orthorhombic Ga$_5$NAs$_4$ (Imm2, #44), neutral As vacancy (site 2 of 2), 30-atom cell by DFT-LDA => D(E) averaged from about 0.4 eV below to about 0.4 eV above E$_F$ 0.116 states/eV per atom
tetragonal Au$_4$In$_2$SnSb (I4/mmm, #139), (100) slab, 11.2 Å film by HISS => WF 4.3 eV
monoclinic SrPt$_4$As$_6$ (C2/c, #15), Te replacing As (site 1 of 3), 1 in 24 by PET-OMat-S (machine-learned potential) => substitution energy E$_{sub}$ 0.3 eV
W4STe7 (P3m1), As substituting for Te (site 1 of 7), 1 in 28 by HSE (remark: doubtful: it includes the strain energy of another functional's geometry) => substitution energy E$_{sub}$ 0.8 eV
rhombohedral Mn$_3$N$_2$ (manganese(II) nitride) (R$\bar{3}$c, #167) by PBEsol+SOC => D(E) averaged from about 0.2 eV below to about 0.2 eV above E$_F$ 0.944 states/eV per atom, largest atomic spin magnetic moment 2.012 Bohr magnetons, max. abs. orbital moment on a single atom 0.002 Bohr magnetons [observed: Mn3N2 (I4/mmm): ordered moment 3.4 μB (for Mn, 11 K, neutron powder diffraction)]
hexagonal LaYNi$_4$Sn$_2$ (P$\bar{6}$m2, #187), (11$\bar{2}$0) slab, 8.7 Å film by HSE (remark: doubtful: it includes the strain energy of another functional's geometry) => E$_{surf}$ 1.3 J m⁻²
orthorhombic Ti$_2$VO$_6$ (Pnnm, #58) by GGA-PBEsol => bulk modulus 153 GPa
HfTaN2 (P-3m1), Zr substituting for Hf, 1 in 9 by PET-OMAD-S (machine-learned potential) => substitution energy E$_{sub}$ -0.1 eV
trigonal Ga$_5$Al$_3$Se$_7$S (P3m1, #156) by HSE06+D3(BJ) => calculated widest band gap in the vicinity of the Fermi level 1.769 eV, calculated gap between the highest occupied and lowest unoccupied levels 1.769 eV
tetragonal Ga$_2$GeS (I$\bar{4}$2d, #122) by GGA-PBEsol (remark: doubtful) => harmonic average of the effective mass of holes over crystal directions 0.157 m_0
orthorhombic CuAlSTe (I2$_1$2$_1$2$_1$, #24), As replacing S, 1 in 8 by SOGGA11 (remark: doubtful: it includes the strain energy of another functional's geometry) => substitution energy E$_{sub}$ 1.3 eV
monoclinic ordered VSe$_{0.75}$S$_{1.25}$ (Cm, #8) by PBEsol+DMFT => highest long-lived on-site d-electron moment in the paramagnetic (PM) phase 0.588 Bohr magnetons, maximum short-time (τ = 0) d-shell moment 1.886 Bohr magnetons, ratio of the quasiparticle effective mass to the band mass 1.506
tetragonal Ti$_5$Ir$_3$ (P4/mmm, #123), Mg replacing Ti (site 3 of 3), 1 in 20 by r²SCAN => a-axis lattice constant 3.068 angstrom, unit cell dimension c 12.92 angstrom, avg. dopant–NN distance (14 neighbors) 2.918 angstrom, change in average atomic volume 0.313 %
monoclinic ordered PdSe$_{0.5}$S$_{1.5}$ (P2$_1$, #4), Te replacing Se, 1 in 4 by HSE (remark: doubtful: it includes the strain energy of another functional's geometry) => substitution energy E$_{sub}$ 0.2 eV
tetragonal GaSn$_2$Sb (I$\bar{4}$2d, #122), (110) slab, 4.5 Å film by optB88-vdW => D(E) averaged from about 0.2 eV below to about 0.2 eV above E$_F$ 0.380 states/eV per atom
rhombohedral PdNiCu$_2$ (R$\bar{3}$m, #166), (11$\bar{2}$0) slab, 3.9 Å film by HSEsol => calculated electronic band gap 0.0 eV
GaAlB2P4 (Cm), (010) surface, 7.0 Å film by HSE => VBM depth below vacuum 5.9 eV
trigonal Be$_2$Zn$_4$SSe$_5$ (P3m1, #156), neutral S-on-Se antisite defect (site 4 of 5), 48-atom cell by HSE => calculated widest band gap in the vicinity of the Fermi level 2.837 eV, calculated gap between the highest occupied and lowest unoccupied levels 2.837 eV
tetragonal AuAgIn$_4$ (P4/mmm, #123), (101) slab, 7.6 Å film by HSE => calculated electronic band gap 0.0 eV
hexagonal Zr$_3$Ru$_2$Sn$_3$ (P$\bar{6}$2m, #189) by r²SCAN => a-axis lattice constant 7.489 angstrom, unit cell dimension c 3.314 angstrom, ρ 8.583 g/cm³, average nearest-neighbor distance ⟨d$_{NN}$⟩ 2.830 angstrom, average distance between Ru and its 9 nearest neighbours 2.829 angstrom
SnGe6Si (Amm2), neutral Ge-on-Sn antisite, 32-atom cell, from the pure elements by r²SCAN => E$_{form}$ -0.3 eV
CaTaN2 (R-3m), (10-10) surface, 9.1 Å film by HISS+SOC => D(E) averaged from about 0.2 eV below to about 0.2 eV above E$_F$ 0.269 states/eV per atom
rhombohedral Y$_4$Zn$_3$Al (R$\bar{3}$m, #166), (10$\bar{1}$0) slab, 5.8 Å film by DFT-LDA => D(E) averaged from about 0.2 eV below to about 0.2 eV above E$_F$ 1.008 states/eV per atom
SiGe17C2 (Pm), far pair by r²SCAN => d$_{min}$(Si–Si) 3.873 angstrom
rhombohedral In$_7$AsSb$_6$ (R3m, #160), neutral Sb vacancy (site 4 of 6), 42-atom cell by r²SCAN => avg. 1NN radial relaxation around the defect (+ outward, − inward) -0.444 angstrom, maximum displacement of a host atom from its unrelaxed position 0.562 angstrom
orthorhombic PbSn$_2$S$_2$Se (Cmc2$_1$, #36), (110) slab, 5.7 Å film by GW (G₀W₀@r2SCAN) => calculated direct gap E$_g$,dir 3.025 eV
rhombohedral Co$_3$PdNi (R3m, #160), Fe replacing Co (next to 9 Co and 3 Ni), 16.7% Fe by GGA-PBEsol => D(E) averaged from about 0.4 eV below to about 0.4 eV above E$_F$ 1.115 states/eV per atom, spin polarisation near the Fermi level -57.91 %, largest atomic spin magnetic moment 2.570 Bohr magnetons
Pb4SnS4Se (Cm) by DFT-LDA (remark: doubtful: it includes the strain energy of another functional's geometry) => enthalpy of formation -0.6 eV atom⁻¹
orthorhombic Ta$_3$MoS$_6$Se$_2$ (Imm2, #44), neutral N in an interstitial position, 24-atom cell, from the pure elements by PET-OMat-S (machine-learned potential) (remark: doubtful: it includes the strain energy of another functional's geometry) => E$_{form}$ 1.7 eV
monoclinic Ag$_2$CdSiSe$_3$Te (Cm, #8), Ga replacing Cd, 1 in 4 by HSE => calculated widest band gap in the vicinity of the Fermi level 0.469 eV, calculated gap between the highest occupied and lowest unoccupied levels 0.000 eV
Pd$_6$Zn$_2$B, (111) thin film, about 9 Å thick (on the ordered crystal's own axes), with Pt for the outermost Pd by GGA-PBEsol (remark: doubtful) => D(E) averaged from about 0.2 eV below to about 0.2 eV above E$_F$ 0.545 states/eV per atom
Ti3Co4Al (P4/mmm), Sn substituting for Al, 1 in 4 by r²SCAN => D(E) averaged from about 0.4 eV below to about 0.4 eV above E$_F$ 0.391 states/eV per atom, spin polarisation near the Fermi level 82.68 %, total spin magnetic moment of the cell 12.79 Bohr magnetons, largest atomic spin magnetic moment 1.245 Bohr magnetons